First-principles data

Within DFT-r2SCAN, the (100) face of Sc4CO (Imma) is found to have an electron work function of 3.43 eV.

Within DFT-r2SCAN, Zn2InSbO6 (R3) is found to have a high-frequency dielectric constant ε_∞ (r2SCAN) of 4.30.

Within DFT-r2SCAN, the (20-1) face of AlMn3Sc2 (C2) is found to have a surface energy γ of 1.62 J m-2.

The (102) face of ordered Hg0.25Zn0.75Te (I-42m) was studied in DFT-r2SCAN, where its surface energy γ equals 0.27 J m-2.

HfRb2O3 (Cmcm) (gap: HSE06, wavelength: 589, thickness: 500) was studied in an independent-particle absorption spectrum (r²SCAN, shifted to HSE06's gap), where its calculated offset of the absorption edge above E_g equals 0.59 eV, its 589 nm refractive index equals 1.77 and its birefringence at 589 nm equals 0.046.

Ba3BO3P (P63/mmc) was studied in DFT-HSE06, where its lattice thermal conductivity κ_a at 300 K (Boltzmann transport, HSE06 hybrid functional) equals 1.58 W m⁻¹ K⁻¹, its κ_L along b at 300 K (BTE, HSE06) equals 1.58 W m⁻¹ K⁻¹, its lattice thermal conductivity along the c axis at 300 K (BTE, HSE06) equals 1.38 W m⁻¹ K⁻¹, its MFP below which phonons contribute 50% of κ_lat at 300 K (HSE06, BTE) equals 29.0 nm, its directionally averaged lattice thermal conductivity κ_L of the isotopically pure crystal at 300 K from the HSE06 phonon BTE equals 1.54 W m⁻¹ K⁻¹ and its four-phonon scattering rate normalized to the total rate for heat-carrying phonons at 300 K (BTE at the HSE06 level) equals 11.1 %.

Within DFT-r2SCAN, Ga2Cu2Er (I4/mmm) is found to have a heat of formation of -0.46 eV atom⁻¹.

c-boron arsenide was studied in DFT-r2SCAN (remark: without LO-TO splitting), where its ω_max(Γ) equals 698 1/cm. Experimentally, BAs (F-43m) has a highest zone-centre phonon of 698 cm⁻¹ (zinc blende, single crystal, 294 K, Raman spectroscopy).

chromium borate (CrBO3) (R-3c) was studied in r²SCAN+U, where its heat of formation equals -2.55 eV atom⁻¹.

Within DFT-r2SCAN, the (10-14) face of CaTiB2O6 (R-3) is found to have a surface energy γ of 0.81 J m-2.

Ni5Fe2 (C2/c) was studied in DFT-r2SCAN, where its volume equals 10.9 Å³/atom.

MgHgZn2Se4 (I-42m) was studied in r²SCAN+rVV10, where its lattice thermal conductivity along the a axis at 300 K from the Boltzmann transport equation with r2SCAN equals 2.58 W m⁻¹ K⁻¹, its κ_L along b at 300 K (r2SCAN, phonon BTE) equals 2.58 W m⁻¹ K⁻¹, its lattice thermal conductivity along [001] at 300 K obtained by solving the BTE with r2SCAN force constants equals 1.97 W m⁻¹ K⁻¹, its MFP below which phonons contribute 50% of κ_lat at 300 K (r²SCAN, BTE) equals 18.6 nm, its r2SCAN-BTE orientationally averaged lattice thermal conductivity at 300 K in the isotopically pure limit equals 2.43 W m⁻¹ K⁻¹ and its 4-phonon to total scattering rate ratio for heat-carrying modes (phonon BTE, r2SCAN, 300 K) equals 26.4 %.

BiLuO2 (R-3m) was studied in DFT-r2SCAN, where its density equals 9.86 g cm⁻³, its decomposition energy ΔE_d (compound minus competing phases) equals 114 meV/atom, its cohesive energy equals 5.64 eV atom⁻¹ and its electronic DOS g(E_F) equals 0.11 per eV per atom.

VNbO4 (P21/c) was studied in HSE06, on the structure from r²SCAN+U, where its high-frequency dielectric constant ε_∞ equals 5.94.

Within HSEsol, InAsS4 (I-4) is found to have a calculated band gap of 2.97 eV.

cadmium diarsenide (CdAs2) (I4122) was studied in r²SCAN+D4 with independent particles and HSE06's gap, at long wavelengths, where its long-wavelength birefringence in the independent-particle approximation equals 0.165 and its long-wavelength refractive index (IPA) equals 3.49. Experiment gives CdAs2 (I4122) a size of the birefringence of 0.36 (at 1300 nm, optically positive, infrared dispersion of the refractive indices).

orthorhombic Pt3Si was studied in DFT-r2SCAN, where its r2SCAN plasma frequency equals 2.86 eV, its r2SCAN resistivity of a square wire of width 8 nm at 300 K equals 58.2 micro-ohm cm, its electron-phonon resistivity at 77 K in the Ziman approximation equals 7.57 micro-ohm cm, its Drude relaxation time at 300 K (r2SCAN) equals 16.5 fs, its r2SCAN phonon-limited TCR at 300 K equals 0.348 % per K and its ratio of the largest to the smallest principal resistivity calculated with r2SCAN equals 1.66.

Within r²SCAN, of the electrons alone, at long wavelengths, Ce7La4O20 (P-1) is found to have a birefringence magnitude of 0.051 and an optical refractive index of 2.369.

Within DFT-r2SCAN, BaPtTeO6 (P312) is found to have a G of 41 GPa and an elastic modulus (E) of 108 GPa.

Ir2Co5 (C2/m) was studied in DFT-r2SCAN, where its G equals 104 GPa and its elastic modulus (E) equals 270 GPa.

Within DFT-r2SCAN, the (101) face of Fe8C (I4/mmm) is found to have an electron work function of 4.89 eV.

Within G0W0@r²SCAN, with spin-orbit coupling where it matters, averaged at 300 K, over all directions, NbO(AsO4) (P4/n) is found to have a G0W0 avg. electron mass m* of 0.91 mₑ.

Within spin-polarised G0W0@r²SCAN (with r²SCAN+U's spin-orbit coupling added), NiMnF6 (R-3) (start: r²SCAN) is found to have a r2SCAN+G0W0 band gap with SOC of 3.82 eV, a CBM exchange splitting Δ_ex (G₀W₀/r²SCAN + SOC) of 0.38 eV and an E(lowest empty d) − E_CBM (G₀W₀/r²SCAN + SOC) of 0.00 eV.

Within r²SCAN+rVV10, the (301) face of Pd8Ge (I4/mmm) is found to have a surface energy γ of 1.72 J m-2.